{"compound": "rock-salt MgSe", "space_group": "#225", "method": "DFT-PBEsol", "mean atomic volume [A^3/atom]": 20.2}
{"compound": "AuIn2", "space_group": "#225", "system": "+2% (111) biaxial strain", "experimental value": "unstrained AuIn2 (Fm-3m): volume 22.91 Å³/atom (diffraction)", "method": "PET-MAD-S 1.6 (machine-learned potential)", "mean atomic volume [A^3/atom]": 24.1}
{"compound": "ordered Sn0.25Si0.75", "space_group": "#156", "system": "-1% (0001) biaxial strain", "method": "DFT-PBEsol", "mean atomic volume [A^3/atom]": 22.9}
{"compound": "ilmenite-type MgSnO3", "space_group": "#148", "method": "PET-OMAD-S (machine-learned potential)", "mean atomic volume [A^3/atom]": 11.3}
{"compound": "LaNi2Si2", "space_group": "#139", "method": "PW91", "mean atomic volume [A^3/atom]": 16.5}
{"compound": "wurtzite ZnTe", "space_group": "P63mc", "system": "at 6 GPa", "experimental value": "ZnTe (P63mc) at ambient pressure: volume 27.59 Å³/atom (diffraction)", "method": "PET-OMAD-S (machine-learned potential)", "mean atomic volume [A^3/atom]": 25.4}
{"compound": "B3 MgTe", "experimental value": "MgTe (P63mc): volume 33.00 Å³/atom (diffraction)", "method": "DFT-PBEsol", "mean atomic volume [A^3/atom]": 33.3}
{"compound": "CsCl-type IrGa", "experimental value": "volume 13.55 Å³/atom (diffraction)", "method": "BLYP", "mean atomic volume [A^3/atom]": 15.2}
{"compound": "fcc Cu", "experimental value": "volume 11.49 Å³/atom (180 K, diffraction)", "method": "EAM (force field)", "mean atomic volume [A^3/atom]": 11.8}
{"compound": "Mg3Sb2", "space_group": "P-3m1", "experimental value": "volume 26.18 Å³/atom (diffraction)", "method": "PBE+D2", "mean atomic volume [A^3/atom]": 25.9}
{"compound": "TaMo3", "space_group": "#221", "method": "EAM (force field)", "mean atomic volume [A^3/atom]": 17.3}
{"compound": "ordered Si0.5Ge0.25Sn0.25", "space_group": "#115", "method": "PET-OMat-S (machine-learned potential)", "mean atomic volume [A^3/atom]": 24.9}
{"compound": "MoPt", "space_group": "Pmma", "method": "DFT-PBEsol", "mean atomic volume [A^3/atom]": 14.9}
{"compound": "cubic BaF2", "space_group": "#225", "system": "external pressure of 6 GPa", "experimental value": "BaF2 (Fm-3m) at ambient pressure: volume 19.86 Å³/atom (diffraction)", "method": "DFT-PBEsol", "mean atomic volume [A^3/atom]": 17.7}
{"compound": "Hf2TiSi3", "space_group": "#164", "method": "DFT-PBEsol", "mean atomic volume [A^3/atom]": 17.6}
{"compound": "ordered ZnTe0.5S0.5", "space_group": "#115", "method": "DFT-PBE", "mean atomic volume [A^3/atom]": 24.7}
{"compound": "ordered CoGe0.25Si0.75", "space_group": "#146", "method": "DFT (LDA)", "mean atomic volume [A^3/atom]": 10.7}
{"compound": "AlB2-type TaB2", "space_group": "P6/mmm", "experimental value": "volume 8.98 Å³/atom (diffraction)", "method": "DFT-PBE", "mean atomic volume [A^3/atom]": 9.2}
{"compound": "In3AlP4", "space_group": "P-4m2", "method": "PET-OMAD-S (machine-learned potential)", "mean atomic volume [A^3/atom]": 24.0}
{"compound": "Y2AsPO8", "space_group": "I-4m2", "method": "rSCAN", "mean atomic volume [A^3/atom]": 12.5}
{"compound": "KTaO3", "space_group": "Pm-3m", "experimental value": "volume 12.69 Å³/atom (298 K, diffraction)", "method": "rVV10", "mean atomic volume [A^3/atom]": 13.0}
{"compound": "hexagonal close-packed Pb", "experimental value": "volume 29.31 Å³/atom (diffraction)", "method": "PET-OMat-S (machine-learned potential)", "mean atomic volume [A^3/atom]": 32.4}
{"compound": "ordered Mg0.5Hg0.5S", "space_group": "#115", "system": "-1% (001) biaxial strain", "method": "DFT-r2SCAN", "mean atomic volume [A^3/atom]": 24.1}
{"compound": "antiperovskite Sr3NBi", "method": "LAK", "mean atomic volume [A^3/atom]": 29.5}
{"compound": "GaBAsSb", "space_group": "R3m", "system": "+2.4% biaxial strain in the (0001) plane", "method": "DFT-PBE", "mean atomic volume [A^3/atom]": 22.0}
{"compound": "MoTiN2", "space_group": "R3m", "method": "DFT (LDA)", "mean atomic volume [A^3/atom]": 11.6}
{"compound": "fluorite-type SrCl2", "space_group": "#225", "system": "+2% (001) biaxial strain", "experimental value": "unstrained SrCl2 (Fm-3m): volume 28.23 Å³/atom (diffraction)", "method": "DFT-PBEsol", "mean atomic volume [A^3/atom]": 28.2}
{"compound": "NiCuAl", "space_group": "#156", "method": "DFT-PBEsol", "mean atomic volume [A^3/atom]": 12.1}
{"compound": "SiC", "space_group": "P63/mmc", "experimental value": "SiC (51-layer polytype, R3m): volume 10.34 Å³/atom (diffraction)", "method": "DFT-PBEsol", "mean atomic volume [A^3/atom]": 8.3}
{"compound": "γ-TiCu", "experimental value": "volume 14.22 Å³/atom (diffraction)", "method": "EAM (force field)", "mean atomic volume [A^3/atom]": 14.8}
{"compound": "Al2PAs", "space_group": "P3m1", "system": "-1.2% biaxial strain in the (11-20) plane", "method": "DFT-r2SCAN", "mean atomic volume [A^3/atom]": 21.4}
{"compound": "MgAl2O4 spinel", "space_group": "#227", "experimental value": "volume 9.45 Å³/atom (diffraction)", "method": "PET-OMAD-S (machine-learned potential)", "mean atomic volume [A^3/atom]": 9.5}